Computed values

AgPbAlTe3 (space group Cm, No. 8) by PET-OMat-S+D3(BJ) (machine-learned potential) => cell volume per atom 33.7 Å^3/atom
CeScSi (space group I4/mmm, No. 139) by SevenNet-0 (machine-learned potential) => cell volume per atom 23.8 Å^3/atom; vs measured: volume 24.26 Å³/atom (diffraction)
K2HfWO6 (space group Fm-3m, No. 225) by HSE06 (remark: doubtful) => hole conductivity effective mass (directional harmonic mean) 1.504 m₀
Co3PdGeSi3 (space group R3, No. 146) by PBEsol => cell volume per atom 11.7 Å^3/atom